First-principles data

Q: What does r2SCAN+rVV10 give for Ba₃Pb₂(BO₃)₃Br (space group #20)?
A: The energy of formation is -2.6 eV per atom.

Q: What does r2SCAN with spin-orbit coupling, ΔSCF scaled to measurement give for BaScSiO₄F (space group #15)?
A: The energy of Pb²⁺'s A band in absorption is 4.58 eV.

Task: estimate the r2SCAN result for TaNb (space group P42/mmc).
Answer: energy of formation 0.1 eV per atom

Q: What does r2SCAN give for the (010) surface of Y2MgNiO6 (space group P21/c) (no spin)?
A: The surface energy is 1.7 J/m².

Q: What does r2SCAN+rVV10 give for Pt2ZnAl (space group P4/mmm)?
A: The shear modulus is 86 GPa and the Young's modulus is 228 GPa.

Q: What does r2SCAN+rVV10 give for PdSiSe₃ (space group #58)?
A: The bulk modulus is 42 GPa.

Q: What does r2SCAN, harmonic give for SrSc₂O₄ (space group #227)?
A: The lowest optical phonon at Γ (negative if imaginary) by r2SCAN is 151 cm⁻¹, the highest phonon at Γ without the LO shift by r2SCAN is 639 cm⁻¹, the lowest phonon among the waves that double the cell (negative if imaginary) by r2SCAN is 71 cm⁻¹, the most imaginary phonon (negative, or 0 if there is none) by r2SCAN is 0 cm⁻¹, the top of the phonon spectrum by r2SCAN is 646 cm⁻¹ and the mean phonon frequency by r2SCAN is 329 cm⁻¹.

Q: What does r2SCAN give for the TiV₂Tc₂ (107) surface (space group #139)?
A: The work function is 4.4 eV.

Task: estimate the r2SCAN result for Ca₂Cd₂P₂Se (space group #166).
Answer: net moment 0.0 μB per atom

Task: estimate the r2SCAN result for RbAgCuVS4 (space group Ama2).
Answer: bulk modulus 21 GPa

Q: What does HSE06 give for InHf₂N₃ (space group #164)?
A: The calculated band gap is 0.7 eV.

Task: estimate the G0W0 with spin-orbit coupling result for SrSi₆N₈ (space group #31).
Answer: calculated band gap 4.0 eV
In the lab, SrSi6N8 (Imm2) shows a band gap of 3.6 eV (powder, diffuse reflectance edge).

Q: What does r2SCAN+U give for NiU₂O₆ (space group #150)?
A: The largest atomic moment is 1.69 μB, the magnetisation is 0.07 T and the lead of parallel spins over the best other order is -6 meV per magnetic atom.

Task: estimate the r2SCAN result for TaWS (space group P4/nmm).
Answer: volume 17 Å³ per atom

Q: What does HSE06 give for CsRbW3Tc3Sb3Se3 (space group P21/m)?
A: The calculated band gap is 0.3 eV.

Q: What does optB88-vdW give for the (0001) surface of Bi16Se3 (space group R-3m)?
A: The surface energy is 0.2 J/m².

Q: What does HSE06 give for MgScReN₄ (space group #62)?
A: The calculated least direct gap is 3.37 eV and the calculated band gap with spin-orbit coupling is 3.09 eV.

Task: estimate the r2SCAN result for Zn₂Ge₃O₈ (space group #147).
Answer: shear modulus 70 GPa and Young's modulus 189 GPa

Q: What does r2SCAN give for the TaNbCu₂Al₂ (113) surface (space group #38)?
A: The surface energy is 2.4 J/m².

Task: estimate the r2SCAN result for Cu₆GaGe (space group #123).
Answer: density 8.88 g/cm³, energy above competing phases 25 meV/atom and states at Fermi level 0.25 per eV per atom

Q: What does r2SCAN give for Ta22TlGa5SnC16 (space group P3m1)?
A: The density is 13.53 g/cm³, the energy above competing phases is 33 meV/atom, the cohesive energy is 7.63 eV/atom and the states at Fermi level is 0.25 per eV per atom.

Task: estimate the r2SCAN result for Cu17AlP9 (space group Pmm2).
Answer: bulk modulus 128 GPa

Q: What does r2SCAN give for Li₃Ca₂PN₄ (space group #4)?
A: The density is 2.75 g/cm³, the energy above competing phases is -31 meV/atom and the cohesive energy is 4.20 eV/atom.

Task: estimate the r2SCAN result for CrGe₂ (space group #140).
Answer: volume 16 Å³ per atom

Q: What does r2SCAN+rVV10 give for Ca₃GeSe₂S₂ (space group #31)?
A: The binding energy of a hydrogen-like donor is 8.0 meV, the orbital radius of a hydrogen-like donor is 27.9 Å and the static permittivity that screens a point charge is 31.3.

Q: What does HSE06 give for GeSi₁₁As (space group #8) (non-spin-polarized)?
A: The energy of formation is 0.0 eV per atom.

Q: What does r2SCAN give for Ag₃As₂O₇ (space group #113)?
A: The largest atomic moment is 0.38 μB, the magnetisation is 0.00 T and the lead of parallel spins over the best other order is -24 meV per magnetic atom.

Q: What does r2SCAN give for LiBa₂₄Sb₆I₂₉ (space group #8)?
A: The density is 4.12 g/cm³, the energy above competing phases is 35 meV/atom and the cohesive energy is 3.55 eV/atom.

Q: What does r2SCAN give for the RbNaCuP (010) surface (space group #59)?
A: The surface energy is 0.1 J/m².

Task: estimate the r2SCAN result for the Mo₂AlB₂ (201) surface (space group #127).
Answer: surface energy 2.7 J/m²

Task: estimate the r2SCAN+U result for beta-NaVO₃.
Answer: shear modulus 22 GPa and Young's modulus 58 GPa

Task: estimate the r2SCAN result for In₄Al₄Se₃S₅ (space group #9).
Answer: volume 27 Å³ per atom